Sb at the Ti position (Sb_Ti) (site 2 of 4) in HfTi₄S₄Se₆ (P3m1, No. 156) (25% Sb substitution) was studied in HISS, where its density of states within about 0.4 eV of the Fermi level equals 0.153 states/eV per atom.
MnAu₂Sn₆ (Immm, No. 71) was studied in DFT (r2SCAN), where its magnetic moment equals 0.4 μB per atom.
The (101) surface of Ba2Cu3BiO6 (P4/mmm) (7.3 Å film) was studied in DFT (PBEsol), where its computed band gap equals 0.0 eV.
A neutral missing Fe atom (v_Fe) in TiMnFePt (F4̄3m, No. 216) (supercell of 32 atoms) was studied in DFT (PBEsol), where its density of states within about 0.4 eV of the Fermi level equals 0.651 states/eV per atom, its spin polarisation near the Fermi level equals 23.87 %, its net spin moment of the cell equals 37.63 μB and its largest spin moment on one atom equals 3.396 μB.
Ti₂Au₂C (R3̄m, No. 166) was studied in DFT (PBEsol), where its lowest optical phonon at the zone centre (negative if imaginary) equals 55.26 cm⁻¹.
Within DFT (PBEsol), LaBiO₃ (P2₁/c, No. 14) is found to have an electron effective mass of 0.78 electron masses.
Within r2SCAN+SOC, Cd at the Sn position (Cd_Sn) in Cu3Au-type Pt₃Sn (on 1 of 8 sublattice sites) is found to have a substitution energy of 0.2 eV.
Within DD-r2SCANH, a neutral missing O atom (v_O) (next to 2 Ti and 1 Zr) in ZrTiO₄ (I4₁md, No. 109) (supercell of 36 atoms) is found to have a computed widest gap near the Fermi level of 3.174 eV, a computed gap between filled and empty levels of 0.651 eV, a net spin moment of the cell of 2 μB and a largest spin moment on one atom of 0.611 μB. As measured, undoped ZrTiO4 (alloy, Pbcn) has a band gap of 3.65 eV (diffuse reflectance at room temperature).
Rb₂PdF₃Cl (Amm2, No. 38) was studied in HISS, where its computed smallest direct gap equals 4.794 eV.
Within HISS, Re at the Mn position (Re_Mn) (site 1 of 3) in MnGa (R3̄m, No. 166) (on 1 of 13 sublattice sites) is found to have a density of states within about 0.4 eV of the Fermi level of 0.332 states/eV per atom, a spin polarisation near the Fermi level of -34.47 %, a net spin moment of the cell of 44.96 μB and a largest spin moment on one atom of 4.032 μB.
Within DFT (r2SCAN), a (112̄0) slab of BaPtZn (P6̄m2, No. 187) (thickness t = 17.5 Å) is found to have a mean distance to the nearest neighbour of 2.777 Å, a distance between the film's outermost nuclei of 15.52 Å and a shortest distance between two atoms of 2.455 Å.
Within DFT (r2SCAN), Al at the In position (Al_In) in Ca₂Zn₂In (P4/mbm, No. 127) (on 1 of 6 sublattice sites) is found to have a density of states within about 0.4 eV of the Fermi level of 0.550 states/eV per atom.
A neutral Y vacancy in YCuSi (P63/mmc) (24-atom cell) was studied in DFT (PBEsol), where its density of states within about 0.4 eV of the Fermi level equals 0.504 states/eV per atom.
MgLa3Al (Cmcm) was studied in r2SCAN+D3(BJ)+SOC, where its density of states within about 0.2 eV of the Fermi level equals 0.859 states/eV per atom.
MgZr₃Co₂ (P4/mmm, No. 123) was studied in PET-OMat-S (machine-learned potential) (remark: without LO-TO splitting), where its highest zone-center phonon equals 239 cm⁻¹.
Within DFT (r2SCAN), the (10-11) surface of TaCo6Si6 (P6/mmm) (3.6 Å film) is found to have a density of states within about 0.2 eV of the Fermi level of 1.003 states/eV per atom.
Within hybrid DFT (HSE06), a (001) slab of V₂Pd₅ (C2/c, No. 15) (thickness t = 3.5 Å) is found to have a density of states within about 0.2 eV of the Fermi level of 0.342 states/eV per atom, a spin polarisation near the Fermi level of 33.41 % and a largest spin moment on one atom of 2.301 μB.
A neutral missing In atom (v_In) in ScInAl₂N₄ (P3m1, No. 156) (supercell of 32 atoms) was studied in DFT (r2SCAN), where its mean outward shift of the defect site's first shell of neighbours equals 0.087 Å and its largest shift of a host atom equals 0.166 Å.
Within DFT (r2SCAN), Ru at the Mn position (Ru_Mn) in Mn₃Pt (Pm3̄m, No. 221) (16.7% Ru substitution) is found to have a density of states within about 0.4 eV of the Fermi level of 0.831 states/eV per atom, a spin polarisation near the Fermi level of 21.46 % and a largest spin moment on one atom of 3.602 μB.
Within vdW-DF2, FeNi₆Ge (P4/mmm, No. 123) is found to have a density of states within about 0.4 eV of the Fermi level of 0.880 states/eV per atom, a spin polarisation near the Fermi level of -32.97 % and a largest spin moment on one atom of 2.752 μB.
Cu substituting for Zn (next to 4 S) in Mg2Zn2S3Se (R3m) (1 in 8) was studied in EV93, where its net spin moment of the cell equals 1.008 μB and its largest spin moment on one atom equals 0.391 μB.
Within r2SCAN+rVV10, Mn substituting for Ti in K2TiSnO6 (P4mm) (1 in 4) (remark: doubtful) is found to have a density of states within about 0.4 eV of the Fermi level of 0.441 states/eV per atom, a spin polarisation near the Fermi level of -34.09 % and a net spin moment of the cell of 4.594 μB.
Within r2SCAN+SOC, Ta at the Ti position (Ta_Ti) in NiAs-type TiS (on 1 of 18 sublattice sites) is found to have a density of states within about 0.4 eV of the Fermi level of 0.591 states/eV per atom.
Co at the Rh position (Co_Rh) in Ir₂Rh (Immm, No. 71) (on 1 of 9 sublattice sites) was studied in DFT (PBEsol) (remark: doubtful), where its net spin moment of the cell equals 0.468 μB.
Within MEAM (force field), TiNi3 (I4/mmm) is found to have a shear modulus (Hill average) of 80.74 GPa, a Young's modulus (Hill average) of 206.4 GPa, an elastic constant C11 of 242.0 GPa, an elastic constant C12 of 125.8 GPa, an elastic constant C13 of 101.2 GPa and an elastic constant C33 of 253.8 GPa.
Within MGGAC, a (100) slab of VNi₂Ga (I4/mmm, No. 139) (thickness t = 5.9 Å) is found to have a work function of 4.7 eV.
Within r2SCAN+rVV10, Ni₅Ga₄Al (P4/mmm, No. 123) is found to have a volume of 12 Å³ per atom.
A (112̄0) surface slab of Y₂C (thickness: approx. 7 Å) was studied in MGGAC, where its density of states within about 0.2 eV of the Fermi level equals 0.596 states/eV per atom.
Within r2SCAN+D3(BJ), a 2D sheet of CdI₂ (R3̄m, No. 166) (layer number N = 1) is found to have a computed smallest direct gap of 3.139 eV. In the lab, CdI2 (P63mc) shows a smallest direct gap of 3.8 eV (at an unstated temperature, by optical reflectivity, on a single crystal).
Within SevenNet-l3i5 (machine-learned potential), LaAuAs (P6₃/mmc, No. 194) (remark: doubtful: it relaxed to a cell whose proportions differ from the given one's by over 8%; without LO-TO splitting) is found to have a highest zone-center phonon of 139 cm⁻¹.
Hg at the In position (Hg_In) in AgCuInGaSe₄ (I4̄, No. 82) (on 1 of 4 sublattice sites) was studied in DFT (r2SCAN), where its lattice constant a equals 5.881 Å, its lattice constant c equals 11.43 Å, its mean distance from the doped site to its 4 nearest neighbours equals 2.665 Å and its change in volume per atom equals -0.057 %.
A (100) slab of Nb₄Au (C2/m, No. 12) (thickness t = 20.2 Å) was studied in DFT (r2SCAN), where its mean distance to the nearest neighbour equals 2.744 Å, its distance between the film's outermost nuclei equals 18.91 Å and its shortest distance between two atoms equals 2.744 Å.